Calculated properties

MgGeN2 (magnesium germanium nitride) [R3m], under 15 GPa pressure by HSE06 => calculated Eg 1.90 eV; vs experiment: MgGeN2 (Pna21): band gap 4.28 eV (film, optical transmittance)
VNb2TaO8 (vanadium niobium tantalum oxide) [P2/m], biaxial ε∥ = -1%, (100) plane by PBEsol => cell volume per atom 11.2 Å³ per atom